Computed values

When rhombohedral GaLu$_{3}$O$_{6}$ in R3, No. 146 is calculated with MACE-MPA-0+D3(BJ) (machine-learned potential) (remark: without LO-TO splitting), the highest phonon wavenumber at q = 0 (without LO–TO splitting) is 617 cm-1.
When a sheet of germanium carbide (-0.8% uniaxial strain along the shortest lattice vector) is calculated with PET-MAD-S 1.6 (machine-learned potential), the frequency of the lowest Γ-point optical mode (negative values denote imaginary frequencies) is 265.6 cm-1.
We ran r²SCAN on Rb2NaAgTi2O6 in C2 (+6.75% shear strain between [001] and [010]) and found that its ⟨d$_{NN}$⟩ is 2.084 Å, its minimum first-shell distance around O is 1.758 Å and its d$_{max}$ from O to its first coordination shell is 1.998 Å.
We ran PBE+U on orthorhombic MnAg$_{2}$Si$_{2}$O$_{6}$ in Fdd2, No. 43 and found that its cell parameter a is 7.868 Å, its b lattice parameter is 21.95 Å and its unit-cell parameter c is 7.387 Å.
In experiments on HgTe (F-43m), the Poisson's ratio is 0.344 (isotropic average of measured elastic constants) and the longitudinal speed of sound is 2.76 km/s (298 K). In experiments on HgTe (sphalerite, F-43m), the Debye temperature is 142 K (0 K). We ran GGA-PBEsol on cinnabar-type mercury telluride and found that its c$_{44}$ is 18.33 GPa, its Poisson's ratio (Voigt–Reuss–Hill average) is 0.296, its polycrystalline longitudinal sound velocity is 2.380 km/s, its polycrystalline transverse sound velocity is 1.282 km/s and its θ$_{D}$ from elastic constants is 137.2 K.
We ran GGA-PBE on monoclinic HfSi$_{3}$O$_{8}$ in P2/m, No. 10 and found that its average nearest-neighbor distance at the 6-coordinate Hf site is 2.046 Å.
We ran PBEsol+D3(BJ) on trigonal Zn$_{2}$CaP$_{2}$ in P-3m1, No. 164 (-2% strain applied along the [0001] axis) and found that its strain energy E$_{s}$ is 3.020 meV atom⁻¹ and its uniaxial normal stress (compression negative) is -2.535 GPa.
When hcp hafnium in P6$_{3}$/mmc, No. 194 (uniaxial strain ∥ [11-20]: +2%, transverse dimensions constant) is calculated with PET-OMAD-S (machine-learned potential), the strain energy E$_{s}$ is 4.013 meV atom⁻¹ and the uniaxial normal stress (compression negative) is 2.787 GPa.
We ran PET-OMat-S (machine-learned potential) on Pt6GeSi2 in P-62m (-2% biaxial strain in the (0001) plane) and found that its strain energy E$_{s}$ is 5.959 meV atom⁻¹ and its average in-plane stress (σ$_{xx}$ + σ$_{yy}$)/2 (tensile > 0) is -2.951 GPa.
When MnFe6Pt2Co in P4mm is calculated with GGA-PBEsol, the total magnetic moment per atom is 1.77 μB/atom.
When MgRh in Pm-3m (on the lattice of MgAg) is calculated with r²SCAN, the ⟨d$_{NN}$⟩ is 2.858 Å and the average nearest-neighbor distance at the 8-coordinate Rh site is 2.858 Å.
When rock-salt YN in Fm-3m (+1.6% uniaxial strain along [110], other dimensions held) is calculated with PET-OMat-S+D3(BJ) (machine-learned potential) (remark: without LO-TO splitting), the highest phonon wavenumber at q = 0 (without LO–TO splitting) is 200 cm-1.
We ran GGA-PBE on tetragonal AlGa$_{3}$As$_{4}$ in P-4m2, No. 115 (under biaxial strain of +2% in the (001) plane, other dimensions fixed) and found that its frequency of the lowest Γ-point optical mode (negative values denote imaginary frequencies) is 66.48 cm-1.
We ran r²SCAN on tetragonal TaNb$_{2}$CN$_{2}$ in I4mm, No. 107 (lattice parameters set to Nb$_{2}$VCN$_{2}$ values) and found that its average DOS within approximately ±0.2 eV of the Fermi level is 0.407 states/eV per atom.
When theta-Al2Cu in I4/mcm (+2% biaxial strain in the (001) plane) is calculated with EAM (force field), the strain energy E$_{s}$ is 7.530 meV atom⁻¹ and the average in-plane stress (σ$_{xx}$ + σ$_{yy}$)/2 (tensile > 0) is 3.896 GPa.
When a sheet of MoVSe$_{4}$ (lattice parameters set to WMoSe$_{4}$ values) is calculated with GGA-PBE, the ⟨d$_{NN}$⟩ is 2.511 Å, the vertical height h between the lowest and highest atoms is 3.302 Å and the average nearest-neighbor distance at the 6-coordinate V site is 2.505 Å.
We ran MACE-MPA-0 (machine-learned potential) on CuAu-ordered InGaSb2 in P-4m2 and found that its polycrystalline shear modulus in the Voigt-Reuss-Hill approximation is 21.03 GPa, its polycrystalline Young's modulus (Hill) is 54.60 GPa, its c$_{11}$ is 78.92 GPa, its c$_{12}$ is 18.05 GPa, its c$_{13}$ is 37.15 GPa and its c$_{33}$ is 63.52 GPa.
When W2Mo2Se5Te3 in P3m1 (+1.2% shear strain between [11-20] and [1-100]) is calculated with PBE+D3(BJ), the strain energy E$_{s}$ is 0.672 meV atom⁻¹ and the shear component of the stress tensor is 0.834 GPa.
We ran PET-MAD-S 1.6 (machine-learned potential) on rhombohedral Sn$_{3}$Ge$_{3}$N$_{8}$ in R3, No. 146 and found that its polycrystalline shear modulus in the Voigt-Reuss-Hill approximation is 66.83 GPa, its polycrystalline Young's modulus (Hill) is 174.4 GPa, its c$_{11}$ is 248.8 GPa, its c$_{12}$ is 92.40 GPa, its c$_{13}$ is 88.50 GPa and its c$_{33}$ is 311.4 GPa.
Measurements on unstrained MnSi (P213) find a density of 5.9 g/cm³ (given as specific gravity). When B20 manganese monosilicide in P2$_{1}$3, No. 198 (under biaxial strain of +0.5% in the (001) plane) is calculated with GGA-PBE, the crystal density is 5.896 g cm⁻³, the ⟨d$_{NN}$⟩ is 2.291 Å, the minimum first-shell distance around Mn is 2.291 Å, the d$_{max}$ from Mn to its first coordination shell is 2.789 Å and the (001) out-of-plane strain is -0.290 %.
When tetragonal SnHfSe$_{4}$ in P-4m2, No. 115 is calculated with GGA-PBEsol, the average DOS within approximately ±0.2 eV of the Fermi level is 0.203 states/eV per atom.
When Ca2BiNbO6 in Pmm2 is calculated with GGA-PBEsol, the theoretical bandgap is 1.56 eV.
We ran GGA-PBEsol on B2 MgY in Pm-3m, No. 221 (remark: without LO-TO splitting) and found that its highest phonon wavenumber at q = 0 (without LO–TO splitting) is 230 cm-1.
When trigonal Sn$_{3}$HfTe$_{8}$ in P-3m1, No. 164 is calculated with rev-vdW-DF2, the theoretical bandgap is 0.00 eV.
We ran GGA-PBE on monoclinic Hg$_{2}$Pb$_{2}$SeTe$_{3}$ in Cm, No. 8 (+2.4% strain applied along the [010] axis) and found that its cell volume per atom is 36.4 Å3/atom.
When monoclinic Ge$_{3}$Se$_{2}$O$_{4}$ in C2, No. 5 is calculated with MACE-MPA-0 (machine-learned potential), the formation energy per atom is -1.14 eV/atom.
We ran SCAN on monoclinic Au$_{2}$SbAsO$_{8}$ in C2, No. 5 (remark: doubtful: it includes the strain energy of another functional's geometry) and found that its formation energy per atom is -0.81 eV/atom.
When trigonal Cd$_{2}$SeTe in P3m1, No. 156 is calculated with GW (G0W0 from PBE), the theoretical lowest direct band-gap energy E$_{dir}$ is 0.943 eV.
When cubic perovskite KSnI3 in Pm-3m (at 2 GPa) is calculated with PET-MAD-S 1.6 (machine-learned potential), the frequency of the lowest Γ-point optical mode (negative values denote imaginary frequencies) is -31.18 cm-1.
We ran PET-OMat-S (machine-learned potential) on orthorhombic Ni$_{2}$AuFe in Pmma, No. 51 and found that its cell volume per atom is 13.0 Å3/atom.
We ran LDA on orthorhombic Fe$_{2}$MoB$_{4}$ in Immm, No. 71 (uniaxial strain ∥ [010]: -1.5%, transverse dimensions constant) and found that its average DOS within approximately ±0.2 eV of the Fermi level is 0.599 states/eV per atom, its degree of spin polarisation around E$_{F}$ is -57.61 % and its largest local spin magnetic moment μ$_{spin}$ is 0.652 μ_B.
When Hf2Nb2CrN5 in I4/mmm (+1.2% biaxial strain in the (001) plane) is calculated with GGA-PBEsol, the theoretical bandgap is 0.00 eV.